According to M11, ordered Mg0.25Cd0.25Hg0.5Se0.25Te0.75 (Cm, #8) has a computed band gap E_g of 4.94 eV.
According to rVV10, Sb4S4I3Cl (Cm) has an E_form of -0.55 eV per atom.
At the TASK level, AlSiCN (P3m1, #156) (ε = -2.4% along [11-20], all other strain components zero) shows a computed minimum direct band gap of 5.713 eV.
According to DFT-PBEsol, Cd2Hg4Se5S (Cm, #8) has a Voigt–Reuss–Hill shear modulus of 14.33 GPa, a Young's modulus E in the Hill approximation of 39.40 GPa, a max. Γ phonon freq. (computed cell) of 264.2 cm^-1, an excess enthalpy over a mechanical mixture of Cmc21 CdHg2S3 and Cmc21 CdHg2Se3 of -0.629 meV/atom, a Hill-averaged Poisson ratio of 0.375 and a polycrystalline longitudinal sound velocity of 3.159 km/s.
At the LAK level, ordered AlAs0.875Sb0.125 (P-4m2, #115) shows a computed band gap E_g of 1.78 eV.
In experiments on KTaN2 (Pbca), the band gap is 2.5 eV (powder, diffuse reflectance). According to HISS, KTaN2 (I-42d, #122) has a computed band gap E_g of 4.23 eV.
According to PET-OMat-S (machine-learned potential), ordered SnS1.75Se0.25 (R3m, #160) (under 4.5 GPa) has a mean phonon thermal conductivity κ_ph at a temperature of 300 K of 7.210 W/mK, a 300 K lattice thermal conductivity (LTC) transverse to the c axis of 7.009 W/mK, a c-axis κ_lat at 300 K of 7.612 W/mK and an average lattice thermal conductivity of the isotopically pure crystal at 300 K of 7.368 W/mK.
According to DFT-HSE06, IrPt4 (I4/m) (+2% uniaxial strain along [110]) has a near-Fermi-level density of states (DOS, window half-width ≈ 0.2 eV) of 0.962 states/eV per atom, a strain-induced change in total energy of 1.971 meV/atom and a uniaxial stress (+ tensile, − compressive) of 1.655 GPa.
Experimentally, unstrained PoO2 (Fm-3m) has a density of 8.96 g/cm³. At the DFT-HSE06 level, PoO2 (Fm-3m) (+1% biaxial strain in the (001) plane) shows a mass density of 9.883 g/cm3, an avg. NN distance r_NN of 2.360 angstrom, a shortest center-to-vertex distance in the Po coordination polyhedron of 2.360 angstrom, a longest Po–X distance (X = first-shell neighbor) of 2.360 angstrom and a strain perpendicular to the (001) plane of -0.541 %.
According to DFT-r2SCAN, tantala (C2/m, #12) (remark: without LO-TO splitting) has a highest Γ-point phonon frequency of 1003 cm^-1.
At the PET-MAD-S 1.6 (machine-learned potential) level, Mg2Pb3S3Se2 (R-3m, #166) shows a C44 of 39.39 GPa, a Hill-averaged Poisson ratio of 0.279, a polycrystalline longitudinal sound velocity of 3.943 km/s, a polycrystalline transverse sound velocity of 2.183 km/s and a θ_D from elastic constants of 250.6 K.
According to r2SCAN+D3(BJ), InGaSSe2 (Cc, #9) has a computed band gap E_g of 1.53 eV.
At the PET-OMat-S (machine-learned potential) level, Y3RhAl3Ge2 (P-62m, #189) shows a min. optical phonon freq. at Γ (imag. as negative) of 119.7 cm^-1.
At the DFT (LDA) level, chalcopyrite ZnGeSb2 (I-42d, #122) (-3% biaxial strain parallel to (001)) (remark: doubtful: the gap is so narrow that the bands may be crossed or inverted) shows a computed minimum direct band gap of 0.036 eV.
According to DFT-r2SCAN, ordered Sc0.25In0.25Al0.5N (P2/m, #10) (under 6 GPa) has a longest Al–X distance (X = first-shell neighbor) of 2.091 angstrom and a volumetric change of -2.441 %.
According to DFT-HSE06, CaSn2Se3 (Immm) (+2.25% shear strain between [001] and [010]) (remark: doubtful: the cells may differ in a second way, such as a distortion that only some of them made, so their differences needn't come from the stated change) has a computed minimum direct band gap of 1.033 eV, a strain-induced change in total energy of 0.450 meV/atom and a shear stress τ of 0.389 GPa.
At the DFT-r2SCAN level, CaAu2AgZn2 (P-3m1, #164) (-1% biaxial strain parallel to (0001)) shows a near-Fermi-level density of states (DOS, window half-width ≈ 0.2 eV) of 0.357 states/eV per atom and a mean in-plane normal stress in the tension-positive convention of -1.756 GPa.
At the DFT (LDA) level, Fe5NiGa2 (I4/mmm, #139) shows a net magnetization of 1.44 μ_B/atom.
Experiment gives ZnO (P63mc) a highest zone-centre phonon of 552 cm⁻¹ (the silent B1 mode, at 10 K, by inelastic neutron scattering, on a single crystal). According to optB88-vdW, wurtzite zinc(II) oxide (P6_3mc, #186) (remark: without LO-TO splitting) has a highest Γ-point phonon frequency of 550 cm^-1.
At the PET-OMat-S (machine-learned potential) level, TaNi (P4/mmm) shows an E_form of -0.16 eV per atom.
According to AM05+SOC, Lu5Co4Cu (P4/mmm, #123) has a net magnetization of 0.07 μ_B/atom.
At the DFT (LDA) level, Rh3Sn (P6_3/mmc, #194) (lattice parameters set to Ni3Sn values) (remark: doubtful) shows a near-Fermi-level density of states (DOS, window half-width ≈ 0.2 eV) of 0.701 states/eV per atom.
At the DFT-r2SCAN level, Sr2CAs2ClBr (Cm) (-1% uniaxial strain along [010]) (remark: without LO-TO splitting) shows a highest Γ-point phonon frequency of 1121 cm^-1.
At the DFT-HSE06 level, CaAuSb (P6_3mc, #186) shows a near-Fermi-level density of states (DOS, window half-width ≈ 0.2 eV) of 0.018 states/eV per atom, a Voigt–Reuss–Hill shear modulus of 28.80 GPa, a Young's modulus E in the Hill approximation of 71.60 GPa, a C11 of 138.3 GPa, a C12 of 69.31 GPa and a C13 of 23.53 GPa.